Computed values

At the SG4 level, NaCa4B3N6 (Im-3m) shows a calculated smallest direct gap of 2.734 eV.
At the HSE06+D3(BJ) level, GaTe (R3̄m, no. 166) shows a calculated smallest direct gap of 1.248 eV. Experimentally, GaTe (P63/mmc) has a smallest direct gap of 1.45 eV (film, optical transmission).
At the DSH level, Al4GeO8 (C2/m) (+1% uniaxial strain along [100]) shows a calculated smallest direct gap of 8.070 eV.
At the HSE06 level, PbCO₂Cl (C2/m, no. 12) ((010) plane strained biaxially by -1%) shows a calculated smallest direct gap of 4.344 eV.
At the TASK level, ordered Mg₀.₅Zn₀.₅O (P3m1, no. 156) ((0001) plane strained biaxially by -2%) shows a calculated smallest direct gap of 3.067 eV. As measured, Mg0.5Zn0.5O (alloy, P63mc) has a band gap of 4.5 eV (film).
At the HSE06 level, Al₇As₂Sb₅ (R3m, no. 160) shows a calculated smallest direct gap of 1.065 eV.
At the r2SCAN level, ScInAl₂N₄ (R3̄m, no. 166) ((0001) plane strained biaxially by -3.6%) shows a calculated smallest direct gap of 2.453 eV.
According to LAK, AgBS₂ (I4̄2d, no. 122) ((001) plane strained biaxially by -3%) has a calculated smallest direct gap of 2.838 eV.
At the revTPSS level, Mg₃CaO₄ (Cmmm, no. 65) shows a calculated smallest direct gap of 3.998 eV.
According to RS-DDH+SOC, Ag₂InGaTe₄ (I4̄, no. 82) has a calculated smallest direct gap of 0.677 eV. In experiments on AgGa0.5In0.5Te2 (alloy, I-42d), the band gap is 1.12 eV (film, 295 K, optical absorption edge).
At the HSE06 level, Sc₃BiSe₄Te₂ (Cm, no. 8) shows a calculated smallest direct gap of 1.629 eV.
At the r2SCAN level, Ca₂Al₃GaTe₈ (Pm, no. 6) shows a calculated smallest direct gap of 1.577 eV.
At the DD-PBE0 level, ordered Al₁.₅In₀.₅S₃ (R3, no. 146) (lattice fixed to that of Sc₃InS₆) shows a calculated smallest direct gap of 1.881 eV.
At the LAK level, cubic pyrochlore Ca₂Ta₂O₇ (at 2.5 gigapascals) shows a calculated smallest direct gap of 2.804 eV.
At the M05 level, Ba₂YTaO₆ (C2/m, no. 12) (lattice fixed to that of Ba₂LaTaO₆) shows a calculated smallest direct gap of 5.921 eV. When unstrained Ba2YTaO6 (Fm-3m) is measured, the band gap is 4.6 eV (powder, diffuse reflectance).
At the evGW0@r2SCAN level, CuPt-ordered In₀.₅Al₀.₅P (R3m, no. 160) (at 1.5 gigapascals) shows a calculated smallest direct gap of 2.722 eV. Experiment gives In0.5Al0.5P (alloy, F-43m) a smallest direct gap of 2.69 eV (film, 5 K).
According to DD-r2SCANH, Ca₃AlO₄F (I4/mcm, no. 140) (lattice fixed to that of Sr₃AlO₄F) has a calculated smallest direct gap of 7.115 eV.
At the HSE06 level, Mg₂HgZn₃O₆ (P3m1, no. 156) shows a calculated smallest direct gap of 1.221 eV and a hole mass (harmonic mean over directions) of 1.150 m_e.
At the HSE06 level, Al₃NAs₂ (I4̄m2, no. 119) ((001) plane strained biaxially by +4.5%) shows a calculated smallest direct gap of 1.621 eV.
According to HSE06, layered LiNbO₂ ((101̄0) plane strained biaxially by -1%) has a calculated smallest direct gap of 2.353 eV, an energy relative to the unstrained cell of 2.327 meV/atom and a mean in-plane stress, positive in tension of -4.002 GPa.
At the HSE06 level, CsRb5Au2Br4 (C2/m) (-1.5% biaxial strain in the (001) plane) shows a calculated smallest direct gap of 3.768 eV.
According to HSE06, In₅Al₂As₇ (R3m, no. 160) has a calculated smallest direct gap of 0.873 eV and a hole mass (harmonic mean over directions) of 0.135 m_e.
At the HSE06 level, CdP2 (Pna21) shows a calculated smallest direct gap of 2.470 eV. When CdP2 (P43212) is measured, the band gap is 2.06 eV (single crystal, 300 K).
According to HSE06, Cu2GaAlTe4 (I-42m) (on the lattice of Cu2InAlTe4) has a calculated smallest direct gap of 0.925 eV. As measured, Cu2GaAlTe4 (alloy, I-42d) has a band gap of 1.45 eV (nanostructure).